Ir2Si (space group Fm-3m, No. 225) was studied in r2SCAN, where its ΔE_f equals -0.53 eV per atom.

Experiment gives ZrTe (P-6m2) a volume of 23.68 Å³/atom (diffraction). zirconium monotelluride (ZrTe) (space group P4/nmm, No. 129) was studied in LDA, where its volume equals 23.4 Å^3/atom.

Sr2PdO4 (space group Cmmm, No. 65) was studied in r2SCAN (remark: doubtful), where its ⟨ε_∞⟩ equals 4.564 and its direction-averaged n(0) equals 2.136.

MgTiCuZn (space group F-43m, No. 216) (15 GPa) was studied in OFR2, where its volume equals 13.2 Å^3/atom.

IrCu4Al5 (space group P4/m, No. 83) was studied in LDA, where its ΔE_f equals -0.37 eV per atom.

Within r2SCAN, Ni4Sn5Ge3 (space group P-43m) (+2.4% uniaxial strain along [001], other dimensions held) is found to have a mean nearest-neighbour distance of 2.619 angstrom, a shortest Sn–neighbor distance in the first coordination shell of 2.588 angstrom and a longest center-to-vertex distance in the Sn coordination polyhedron of 2.681 angstrom.

Within r²SCANh, FrOsF6 (space group R-3m, No. 166) (+1% equibiaxial strain in (10-10)) is found to have a net magnetization of 0.38 Bohr magnetons per atom.

When Sn (alpha (diamond cubic), Fd-3m) is measured, the highest zone-centre phonon is 196.7 cm⁻¹ (film, 300 K, Raman mapping). Within PBEsol+D3(BJ), α-Sn (space group Fd-3m) (+1% biaxial strain in the (110) plane) (remark: without LO-TO splitting) is found to have a top zone-centre optical mode of 190 1/cm.